SiPCl (P1), -0.8% uniaxial strain along [001] by r2SCAN+D3(BJ) => hole mass (harmonic mean over directions) 0.409 m_e, energy relative to the unstrained cell 0.595 meV/atom, uniaxial stress, positive in tension -0.800 GPa
Pb2ZrTiO6 (Pmm2, orthorhombic) by PBE (remark: doubtful) => mean electron effective mass 1.15 electron masses
Ga3AlN2P2 (Cm, monoclinic), [010]–[100] shear strain: +2.25% by PET-MAD-S 1.6 (machine-learned potential) => energy relative to the unstrained cell 1.131 meV/atom, shear stress 1.083 GPa
zinc-blende SiGe (F-43m, cubic) by SCAN => energy relative to the Pmc21 structure 11.11 meV/atom
Hg2ZnTe3 (C2) by PBE => shear modulus (Hill average) 10.70 GPa, Young's modulus (Hill average) 26.36 GPa, Poisson's ratio (Hill average) 0.232, longitudinal speed of sound in a polycrystal 2.038 km/s, transverse speed of sound in a polycrystal 1.204 km/s
Cd8S3Te5 (P3m1), +2% uniaxial strain along [0001], other dimensions held by PET-OMat-S (machine-learned potential) => energy relative to the unstrained cell 2.687 meV/atom, uniaxial stress, positive in tension 1.318 GPa
CrTi4NbN6 (P-3m1, trigonal) by PET-OMat-S (machine-learned potential) => volume 9.7 Å³ per atom
ZrTiNi2Si4 (Pm, monoclinic), +3% biaxial strain parallel to (010) by LDA => volume 13.7 Å³ per atom
L21 TiCo2Sn, at 4.5 GPa by PBE => lattice constant a 6.035 Å, density 8.594 g/cm³, mean distance to the nearest neighbour 2.613 Å, shortest distance from Ti to its first shell of neighbours 2.613 Å, longest distance from Ti to its first shell of neighbours 2.613 Å, change in volume -2.533 % [experiment: TiCo2Sn (AlCu2Mn type, Fm-3m) at ambient pressure: density 8.49 g/cm³ (X-ray density); TiCo2Sn (L2_1 full Heusler, Fm-3m) at ambient pressure: a = 6.07 Å]
SnSeS (P1, triclinic), +0.5% biaxial strain parallel to (001) by LDA => hole mass (harmonic mean over directions) 0.495 m_e, energy relative to the unstrained cell 0.471 meV/atom, mean in-plane stress, positive in tension 0.637 GPa
Hg7S6Se (Imm2, orthorhombic) by Stillinger-Weber (force field) => shear modulus (Hill average) 23.33 GPa, Young's modulus (Hill average) 62.58 GPa, Poisson's ratio (Hill average) 0.341, longitudinal speed of sound in a polycrystal 3.528 km/s, transverse speed of sound in a polycrystal 1.732 km/s, elastic Debye temperature 196.6 K
MgZnO2 (Pm, monoclinic) by LDA => volume 11.6 Å³ per atom